First-principles data

* GaN<sub>2</sub>Sc [Pmn2<sub>1</sub>], in the unit cell of ScInN<sub>2</sub>: HSE06+BSE refractive index at λ = 589 nm from the Bethe–Salpeter equation 2.809
* chalcopyrite magnesium silicon nitride [I-42d], biaxial ε<sub>∥</sub> = +1%, (001) plane: HSE06+BSE refractive index at λ = 589 nm from the Bethe–Salpeter equation 2.160
* cubic BaZrO3 [Pm-3m], +1% uniaxial strain along [001]: G0W0+BSE refractive index at λ = 589 nm from the Bethe–Salpeter equation 2.240
* CaS<sub>2</sub>Sr [R-3m]: HSE06+BSE refractive index at λ = 589 nm from the Bethe–Salpeter equation 2.385
* RbS<sub>2</sub>Y [P-3m1]: HSE06+BSE refractive index at λ = 589 nm from the Bethe–Salpeter equation 2.393
* MgAl2SnO6 [R3], +1.5% biaxial strain in the (0001) plane: HSE06+BSE refractive index at λ = 589 nm from the Bethe–Salpeter equation 1.925
* Sr3SSe2 [P-3m1]: G0W0+BSE refractive index at λ = 589 nm from the Bethe–Salpeter equation 2.247
* Al<sub>2</sub>GaN<sub>3</sub> [I-4m2], uniaxially strained by +1.6% along [100]: HSE06+BSE refractive index at λ = 589 nm from the Bethe–Salpeter equation 2.289; vs experimental value: Al2GaN3 (alloy, P63mc): refractive index = 2.176 (film, in the basal plane, prism coupling at 632.8 nm)
* Cu2ZnSiS4 [Pmn21], at 5 GPa: HSE06+BSE refractive index at λ = 589 nm from the Bethe–Salpeter equation 2.736
* PbTa<sub>2</sub>O<sub>6</sub> (lead metatantalate) [P4/mmm], uniaxially strained by +1.5% along [001]: HSE06+BSE refractive index at λ = 589 nm from the Bethe–Salpeter equation 2.505
* Sc2InN3 [P-3m1]: G0W0+BSE refractive index at λ = 589 nm from the Bethe–Salpeter equation 3.136
* Mg2NH [R-3m]: HSE06+BSE refractive index at λ = 589 nm from the Bethe–Salpeter equation 2.314
* Ca2SSe [R-3m], +1.5% uniaxial strain along [0001], other dimensions held: HSE06+BSE refractive index at λ = 589 nm from the Bethe–Salpeter equation 2.485
* GeMg<sub>6</sub>O<sub>8</sub> [Fm-3m]: HSE06+BSE refractive index at λ = 589 nm from the Bethe–Salpeter equation 1.822
* CsRbK2I4 [P2/m], at 2 GPa: HSE06+BSE refractive index at λ = 589 nm from the Bethe–Salpeter equation 1.964
* H3OI [R3m], on the lattice of H3OBr: HSE06+BSE refractive index at λ = 589 nm from the Bethe–Salpeter equation 2.036